DFT results

Compound & Symmetry & Case & expt. & Theory & Remark & Result \\
\hline
Si2GeSn & Fmm2 & +0.5% uniaxial strain along [001] & - & DFT (LDA) & - & atomic volume 25.1 Å³/atom \\
ZrTaW8 & P-1 & - & - & DFT-r2SCAN & - & D_calc 17.53 g/cm³; average distance from each atom to its closest neighbor 2.728 angstrom; lattice parameter a 5.317 angstrom; cell parameter along the b axis 5.318 angstrom; c-axis lattice parameter 6.979 angstrom; average nearest-neighbor distance at the 8-coordinate Zr site 2.806 angstrom \\
AlCo2La2 & Immm, orthorhombic & - & - & MS-B86bl & - & atomic volume 20.3 Å³/atom \\
AlTlMgSeTe3 & P1, triclinic & - & - & DFT-HSE06 & without LO-TO splitting & maximum zone-center phonon frequency (no LO-TO splitting) 341 cm-1 \\
Ga6As5N & P31m, trigonal & - & - & SOGGA & - & calculated band gap 0.00 eV \\
SnMnAg2S4 & I-42m, tetragonal & - & SnMnAg2S4 (monoclinic): band gap 2.0 eV & DFT-HSE06 & - & calculated band gap 1.59 eV \\
RuCo2Ag & P3m1 & at 9 GPa & - & PET-OMat-S (machine-learned potential) & without LO-TO splitting & maximum zone-center phonon frequency (no LO-TO splitting) 305 cm-1 \\
ZnO & F-43m & - & ZnO (P63mc): volume 11.80 Å³/atom (diffraction) & r2SCAN+rVV10 & - & atomic volume 11.8 Å³/atom \\